Computed values

* C10H4N2S2 (P21/c), (010)-plane biaxial strain: +2%: rVV10 V/N 12 Å^3/atom [measured: unstrained C10H4N2S2 (P21/c): volume = 12.86 Å³/atom (293 K, diffraction)]
* ScPt3Ge (P4mm): r2SCAN-L V/N 19 Å^3/atom
* trigonal elemental selenium, [11-20] axis strained uniaxially by +1.5%: MACE-MPA-0+D3(BJ) (machine-learned potential) V/N 29 Å^3/atom [measured: unstrained Se (P3121): volume = 26.10 Å³/atom (diffraction)]
* Tl2SnSeTe (P21/m): PBEsol V/N 32 Å^3/atom
* ordered Ba0.75Ca0.25S (P4/mmm): SevenNet-l3i5 (machine-learned potential) V/N 31 Å^3/atom
* Cs2NaCrF6 (Fm-3m): HSE06 V/N 17 Å^3/atom [measured: Cs2NaCrF6 (R-3m): volume = 17.06 Å³/atom (diffraction)]
* Ni6Cu2Zn (Fmmm): PET-OMat-S (machine-learned potential) V/N 11 Å^3/atom
* Hf3Zr2TiAg6 (Cmm2): r²SCAN V/N 19 Å^3/atom
* BaRhSO6 (P312): PET-OMat-S (machine-learned potential) V/N 14 Å^3/atom
* Pt4NiCu3 (P4/mmm): PBEsol V/N 13 Å^3/atom
* TiAuAl (P63/mmc), (10-10)-plane biaxial strain: +0.75%: EAM (force field) V/N 18 Å^3/atom
* Ru2Si (P63/mmc): PBEsol V/N 13 Å^3/atom